Computed values

LiNb₅O₈ (P2₁/c)
functional: r2SCAN
bulk elastic modulus: 114 GPa

SrCN2 (I4/mcm), (112) surface
functional: r2SCAN
valence band maximum below the vacuum level: 4.19 eV

TlPO₃ (P2₁/c)
functional: HSE06
total magnetic moment per atom: 0.00 μ_B/atom

PtIn (1 1 1) surface (Pm-3m)
functional: r2SCAN
γ_surf: 0.85 J/m²

Zn₂TiGeN₄ (I-4)
functional: a fit to the RPA's screening (on r2SCAN's bands)
inverse screening radius: 1.42 Å⁻¹

AlSiCN (P3m1)
functional: r2SCAN
theoretical VBM–CBM gap: 2.89 eV

HfTiMoO₇ (0 0 1) surface (P2₁/m)
functional: band alignment in G0W0 (on r2SCAN's bands)
remark: the crystal distorts in a learned potential
quasiparticle ionisation energy (IE) from G_0W_0: 9.54 eV
E_vac − E_CBM (G0W0, most stable face): 5.63 eV

MgNi₈Zn₁₁Ge₄ (0 0 1) surface (Cm)
functional: RPBE
remark: relaxed again to a volume 9% larger than its try's
O adsorption energy (RPBE): 0.25 eV
energy of adsorption of CO (GGA-RPBE): -1.07 eV
ΔE_O* − ΔE_CO* from RPBE: 1.31 eV

Cu₃Cr₂IrO₆ (C2/m)
functional: HSE06
theoretical direct band gap: 3.19 eV

hcp Ag (10-10) surface (P6₃/mmc)
functional: r2SCAN
γ_surf: 0.95 J/m²
measured: Ag (Fm-3m): mean surface energy 1.14 J/m²

NaBaSnTaO6 (P4/nmm)
functional: r2SCAN
shear modulus G: 104 GPa
modulus of elasticity in tension: 261 GPa

Ga₃GeS₄ (P3m1)
functional: r2SCAN
mean atomic volume: 23.1 A^3/atom

Nb₃Ni₂Si (1 0 3) surface (Imma), spin-paired calculation
functional: r2SCAN
γ_surf: 2.56 J/m²

Ni₅Cr₂O₈ (P-1)
functional: r2SCAN+U
theoretical VBM–CBM gap: 2.76 eV

PtGa (21-30) surface (P6₃/mmc)
functional: r2SCAN
γ_surf: 1.24 J/m²

Hf₂ZrN₄ (Cmcm)
functional: r2SCAN
bulk elastic modulus: 246 GPa

Ac₄C₉ (I-43d)
functional: r2SCAN
formation energy per atom: -0.21 eV per atom

Ta3V14S32 (P-3m1)
functional: HSE06
theoretical VBM–CBM gap: 0.14 eV

Ca48HfAl17 (P-1)
functional: r2SCAN
mass density: 1.99 g/cm³
formation energy ΔE_cp relative to the most competing phases: 42 meV atom⁻¹
cohesive energy: 2.67 eV per atom
N(E_F): 0.26 per eV per atom

RuOs₃P₈ (P2/m)
functional: r2SCAN
bulk elastic modulus: 217 GPa

Mg₁₃Cd₄Al₁₂ (I-43m)
functional: r2SCAN
total magnetic moment per atom: 0.00 μ_B/atom

MgRhIn₂ (0 2 1) surface (Cmcm)
functional: r2SCAN
work function: 3.32 eV

Nd4CuAl3O12 (P-1)
functional: HSE06
remark: 4f levels left out
theoretical VBM–CBM gap: 2.82 eV

BaTaO₃ (2 2 1) surface (Pm-3m)
functional: r2SCAN
γ_surf: 1.32 J/m²

Tl₂ThTe₃ (1 0 -2) surface (P2₁/m)
functional: r2SCAN+rVV10
γ_surf: 0.26 J/m²

V₂O₅ (P321)
functional: HSE06
theoretical direct band gap: 3.45 eV
measured: V2O5 (Pmmn): smallest direct gap 2.3 eV (powder, diffuse reflectance)

Rh₂PtSn (R-3m)
functional: r2SCAN
mean atomic volume: 15.5 A^3/atom

β-Ag2Te (P21/c)
functional: r2SCAN
mean atomic volume: 23.1 A^3/atom
measured: volume 22.58 Å³/atom (295 K, diffraction)

Cs3In(O2)3 (R32), (11-26) surface
functional: r2SCAN
γ_surf: 0.27 J/m²

LaMnTi₂O₆ (Pmn2₁)
functional: r2SCAN
mass density: 5.61 g/cm³
formation energy ΔE_cp relative to the most competing phases: 77 meV atom⁻¹
cohesive energy: 6.49 eV per atom
N(E_F): 0.27 per eV per atom

MnReO5 (C2/c)
functional: r2SCAN
maximum local moment m_max: 2.93 μB
saturation magnetisation μ_0M_s: 0.00 T
E(lowest non-FM order) − E(FM): -60 meV per magnetic atom

Fe₃NiAl₄ (1 0 1) surface (P4/mmm)
functional: r2SCAN
work function: 4.28 eV